First-principles data

formula	space group	case	lab value	theory	remark	result
Ge9Sn2Si	Cm	ε_[001] = -0.75%, uniaxial	-	LDA	-	atomic volume 23.6 Å^3/atom
1T-SnSe2	P-3m1	+1% uniaxial strain along [11-20]	unstrained SnSe2 (CdI2 type, P-3m1): smallest direct gap 1.97 eV (single crystal, 77 K, allowed direct transitions, optical absorption edge)	HSE06@PBE	-	calculated minimum direct band gap 1.366 eV
Ca5Zn2O7	C2/m	-	-	HSEsol	-	calculated minimum direct band gap 4.869 eV
PbWO5	Amm2	-	-	GGA-PBEsol	doubtful	mh* (harmonic average over directions) 1.687 m0
GeSe (germanium monoselenide)	-	2D form, isotropic in-plane strain of +0.75%	-	HSEsol	-	calculated minimum direct band gap 1.410 eV
Mg3Zn2O5	I4/mmm	pressurized to 20 GPa	-	vdW-DF-cx	-	average electron effective mass 0.35 m0
Ba2SnTiO6	P4/mmm	using the Pb2SnTiO6 cell parameters	-	GGA-PBE	-	average nearest-neighbor distance 2.161 angstrom; avg. NN distance at the Ba site (12 neighbors) 2.864 angstrom
NaPb	R-3m	-	NaPb (I41/acd): volume 31.04 Å³/atom (diffraction)	PET-MAD-S 1.6 (machine-learned potential)	-	atomic volume 28.9 Å^3/atom